Calculated properties

formula & symmetry & case & method & volume [Å³ per atom] & expt. \\
\hline
Te$_3$MoO$_{12}$ & P4/mmm, #123 & - & DFT (PBEsol) & 13.5 & - \\
Au (gold) & - & - & DFT (PBEsol) & 17.0 & volume 16.88 Å³/atom (293 K, diffraction) \\
ordered GaP$_{0.5}$As$_{0.5}$ & P3m1, #156 & - & DFT (PBEsol) & 21.8 & - \\
Ge$_2$Si & C2/m, #12 & +0.5% biaxial strain in the (001) plane & DFT (PBEsol) & 22.1 & - \\
IrSnO$_4$ (iridium tin oxide) & Cmmm, #65 & +1% biaxial strain in the (100) plane & DFT (PBE) & 12.1 & - \\
AlGa$_2$NP$_2$ & Imm2, #44 & at 10 GPa & DFT (PBE) & 15.7 & - \\
In2GaSb3 & P3m1 & - & r²SCAN+D4 & 32.7 & - \\
GeC & P63/mmc & - & PBE+D3(BJ) & 17.7 & - \\
In4GaAs5 & R3m & at 4 GPa & r²SCAN+rVV10 & 25.6 & - \\
Ni4Al2BiSb & Pm & +1% uniaxial strain along [001] & AM05 & 14.7 & - \\
TiN (titanium nitride) & - & +0.75% uniaxial strain along [111] & DFT (PBEsol) & 9.3 & unstrained TiN (Fm-3m): volume 9.51 Å³/atom (diffraction) \\
Pd (palladium) & - & - & revTPSS & 14.6 & volume 14.71 Å³/atom (diffraction) \\